Computed values

| Formula | Space group | Case | experimental value | Theory | Remark | Result |
|---|---|---|---|---|---|---|
| Zn₄PdSc₅ | P4/mmm | - | - | PBEsol | - | volume 17.9 A^3/atom |
| Nb3GeO6 | P6322 | - | - | PBEsol | - | ΔH_f -2.25 eV per atom |
| NpLi₃S₄ | Fmmm | - | - | SevenNet-l3i5 (machine-learned potential) | - | bulk modulus B_0 44 GPa |
| LaYAl2O6 | P4/mmm | - | - | PBEsol | doubtful | direction-averaged hole mass m_h (harmonic mean) 0.836 m_0 |
| B20 MnSi | - | under biaxial strain of +1% in the (110) plane | unstrained MnSi (cubic B20, P213): ordered moment = 0.4 μB (for Mn, helimagnetic ordered state) | LDA | - | DOS within ~0.2 eV of E_F 0.874 states/eV per atom; spin polarisation of the electronic states near the Fermi level -17.17 %; maximum local spin moment 0.805 μ_B |
| Rh₂YB₂C | I4/mmm | - | - | r2SCAN+SOC | - | volume 12.2 A^3/atom |
| CuPd₃O | Pm-3m | - | - | HSE06 | - | calculated energy gap 0.00 eV |
| CuBa₂O₂F₂ | I4/mmm | - | - | HSE06 | - | calculated energy gap 0.00 eV |
| 1T'-TaTe2 | C2/m | -1.5% biaxial strain in the (100) plane | unstrained TaTe2 (C2/m): volume = 26.32 Å³/atom (diffraction) | rev-vdW-DF2 | - | volume 26.0 A^3/atom |
| NbAlF3 | Pm-3m | on the lattice of NbGaF3 | - | rev-vdW-DF2 | - | DOS within ~0.2 eV of E_F 1.247 states/eV per atom |
| C₂H₄S₂ | Pna2₁ | [010], [100] shear strain component = +2.25% | - | r2SCAN+D3(BJ) | doubtful: the cell may not be fully relaxed | calculated minimum direct energy gap 2.357 eV |
| GaFe₆Ge | P-6m2 | under biaxial strain of -1% in the (0001) plane | - | r2SCAN | - | reflectance R at λ = 589 nm 57.73 %; RI at 589 nm 3.122; extinction coefficient k at 589 nm 3.543; RI at 193 nm 1.978; extinction coefficient k at 193 nm 1.822 |